compound & space group & case & theory & remark & result & lab value \\
\hline
SrAlGeH & P3m1 & -1% biaxial strain in the (0001) plane & PBE & - & directionally averaged hole effective mass (harmonic mean) 0.216 mₑ; strain energy per atom 2.061 meV per atom; average in-plane stress (tensile positive) -1.590 GPa & - \\
face-centered cubic iridium & - & +6.75% [001]/[110] shear strain & r2SCAN & - & electron-phonon interaction constant lambda 0.515; electronic MFP λ_e (T = 300 K) 7.138 nm & unstrained Ir (Fm-3m): electron–phonon coupling constant = 0.34 (by McMillan's formula) \\
calcium cyanamide & No. 166 & - & AM05 & - & CBM effective mass 0.62 mₑ & - \\
YAlN2 & No. 156 & (0001) plane strained biaxially by -3% & LDA & - & directionally averaged hole effective mass (harmonic mean) 0.976 mₑ; strain energy per atom 14.29 meV per atom; average in-plane stress (tensile positive) -5.867 GPa & - \\
NbRuRhAl & No. 99 & - & PBEsol & - & lowest optical phonon frequency at Γ (imaginary shown as negative) 134.4 cm-1 & - \\
body-centered cubic niobium & - & - & r2SCAN & - & cell volume per atom 18.3 Å³/atom & volume = 18.56 Å³/atom (diffraction) \\
γ-titanium aluminide & - & under biaxial strain of +3% in the (001) plane, other dimensions fixed & MEAM (force field) & - & lowest optical phonon frequency at Γ (imaginary shown as negative) 214.8 cm-1 & - \\
CaGaSiH & P3m1 & +3% biaxial strain in the (0001) plane, other dimensions held & PBEsol & - & lowest optical phonon frequency at Γ (imaginary shown as negative) 142.2 cm-1 & - \\
GaBNP & No. 156 & (0001) plane strained biaxially by -1.5% & PBE & - & computed smallest valence-to-conduction band gap at the same k-point 0.554 eV & - \\
discandium carbide & No. 164 & - & PBEsol & - & cell volume per atom 17.5 Å³/atom & - \\
rock-salt SrSe & Fm-3m & -1.5% biaxial strain in the (001) plane & r2SCAN & - & strain energy per atom 5.694 meV per atom; average in-plane stress (tensile positive) -1.912 GPa & - \\
brucite MgH2O2 & No. 164 & +1.2% [11-20]/[1-100] shear strain & r2SCAN+D3(BJ) & - & avg. NN distance r_NN 1.185 Å; shortest bond length from H to its first coordination sphere 0.963 Å; maximum first-shell bond length around hydrogen 0.963 Å & - \\
AgTlSe2 & I-42d & - & PET-OMAD-S (machine-learned potential) & - & cell volume per atom 28.4 Å³/atom & AgTlSe2 (P-31m): volume = 28.01 Å³/atom (diffraction) \\
Li4I3Cl & Pm-3m & - & PBEsol & doubtful & directionally averaged hole effective mass (harmonic mean) 0.867 mₑ & - \\
purple plague & No. 225 & in the AuIn2 lattice & RPBE & - & computed band gap E_g 0.00 eV & - \\
ordered Sc0.5In0.5N & No. 160 & - & PBE & - & cell volume per atom 15.3 Å³/atom & - \\